Within rVV10, Nb3Au [Pm-3n] is found to have a spin moment of Nb of 0.00 μB.
Within PBE0, cesium hexaiodostannate(IV) double perovskite is found to have a lattice constant a of 11.941 Å. Experimentally, it has a = 11.628 Å (cubic, powder, 298 K, XRD Rietveld refinement).
barium manganese tetrafluoride (BaMnF$_4$) [No. 36] was studied in optB86b-vdW, where its elastic constant C33 equals 61.7 GPa, its elastic constant C44 equals 18.2 GPa and its elastic constant C66 equals 22.7 GPa.
Cs$_3$Bi$_2$I$_6$Cl$_3$ [No. 164] (on the r2SCAN+rVV10 structure) was studied in G0W0@PBE, where its theoretical band gap equals 3.25 eV. Experimentally, it has a band gap of 2.07 eV.
rock-salt LiBr [Fm-3m] was studied in HSEsol, where its elastic constant C33 equals 51.8 GPa, its elastic constant C44 equals 21.0 GPa and its elastic constant C66 equals 21.0 GPa. In the lab, LiBr (Fm-3m) shows a C44 of 19.1 GPa (rock salt, single crystal).
half-Heusler HfPdSn was studied in OFR2, where its volume equals 20.7 Å³/atom. When it is measured, the volume is 20.83 Å³/atom (diffraction).
Within GGA-PBEsol, tetragonal europium vanadate [No. 141] is found to have a volume of 13.8 Å³/atom.
cubic yttrium(III) oxide was studied in r2SCAN+D4, where its volume equals 14.8 Å³/atom. When it is measured, the volume is 14.87 Å³/atom (diffraction).
Within HSE, rubidium hexafluorozirconate (Rb$_2$ZrF$_6$) [No. 164] is found to have a volume of 18.1 Å³/atom. As measured, it has a volume of 17.60 Å³/atom (diffraction).
calciotantite (CaTa$_4$O$_{11}$) was studied in optB88-vdW, where its energy of formation equals -3.22 eV/atom.
Within r²SCAN, LaVO4 [P21/c] is found to have a lattice constant a of 6.740 Å, a lattice constant b of 7.306 Å and a lattice constant c of 8.416 Å. Measurements on it find b = 7.281, c = 6.722 Å (monoclinic (monazite type), powder, P21/n setting, XRD reference data, on the paper's own axes).
Within LAK, MgCu2-type ZrFe$_2$ is found to have a volume of 16.1 Å³/atom. As measured, it has a volume of 14.83 Å³/atom (diffraction).